Q: What does GGA-PBEsol give for a 2D sheet of MoTe$_2$ (molybdenum(IV) telluride) (-1.6% uniaxial strain in its plane, at right angles to a shortest lattice vector) (remark: doubtful)?
A: The CBM effective mass is 0.53 m_e.

Task: estimate the SevenNet-0 (machine-learned potential) result for Zr6AgGa2 [P-62m].
Answer: ΔE$_f$ -0.24 eV per atom

Task: estimate the GW (G0W0@PBE) result for HfO2 [P42/nmc] (+2% biaxial strain in the (110) plane, other dimensions held).
Answer: theoretical minimum direct energy gap 6.348 eV
Experiment gives unstrained HfO2 (monoclinic, P21/c) a smallest direct gap of 5.61 eV (powder, 300 K, diffuse reflectance).

Q: What does GGA-PBEsol give for MgNiO$_2$ [R$\bar{3}$m] (remark: without LO-TO splitting)?
A: The highest phonon wavenumber at q = 0 (without LO–TO splitting) is 534 1/cm.

Q: What does GGA-PBEsol give for BaTi2O5 [C2] (-2.4% biaxial strain in the (100) plane)?
A: The maximum distance from Ti to its first-shell neighbors is 2.143 Å and the strain along the (100) plane normal is 1.782 %.

Task: estimate the HSE06@PBE result for CdZrTa$_2$O$_8$ [Cm].
Answer: theoretical minimum direct energy gap 5.031 eV

Task: estimate the GGA-PBEsol result for MgZn2O3 [Cmc21] (-3% uniaxial strain along [010], other dimensions held) (remark: doubtful).
Answer: hole effective mass m$_h$* harmonically averaged over directions 0.795 m_e

Task: estimate the PET-OMat-S (machine-learned potential) result for ordered Sc$_{0.25}$Ga$_{0.5}$Al$_{0.25}$N [P$\bar{4}$2m].
Answer: B$_0$ 160 GPa

Q: What does HSE06 hybrid DFT give for CsInCl$_4$ [P4$_2$/nmc]?
A: The theoretical minimum direct energy gap is 5.302 eV.

Q: What does GGA-PBE give for GeCO$_4$ [C2]?
A: The density ρ is 2.842 g/cm3, the average nearest-neighbor distance ⟨d$_{NN}$⟩ is 1.471 Å, the a is 9.139 Å, the lattice constant b is 5.424 Å, the cell length c is 7.022 Å and the angle β between the conventional lattice vectors a and c is 93.68 degrees.

Task: estimate the DFT-LDA result for ordered GeS$_{0.25}$Se$_{0.5}$Te$_{0.25}$ [Pm] (+1% uniaxial strain along [010]).
Answer: hole effective mass m$_h$* harmonically averaged over directions 0.609 m_e

Q: What does PET-OMAD-S (machine-learned potential) give for GaBP2 [R3m] (+2% biaxial strain in the (0001) plane)?
A: The atomic volume is 16.0 Å^3/atom.

Task: estimate the GFN1-xTB (tight binding) result for TaWMo2Se8 [P-6m2] (-2.4% biaxial strain in the (0001) plane).
Answer: density of electronic states g(E) within roughly 0.4 eV on either side of the Fermi level 0.305 states/eV per atom, strain energy per atom 12.35 meV atom⁻¹ and half-trace of the in-plane stress tensor (compression negative) -4.335 GPa

Q: What does GGA-PBEsol give for V$_6$PbGe [P$\bar{6}$m2]?
A: The a is 5.504 Å, the cell length c is 4.413 Å, the density ρ is 8.398 g/cm3 and the average nearest-neighbor distance ⟨d$_{NN}$⟩ is 2.599 Å.

Q: What does PBE0@PBE give for Li$_5$PO [F$\bar{4}$3m]?
A: The theoretical energy band gap is 2.06 eV.

Task: estimate the PET-OMat-S+D3(BJ) (machine-learned potential) result for MgZn7O8 [Cm].
Answer: atomic volume 12.1 Å^3/atom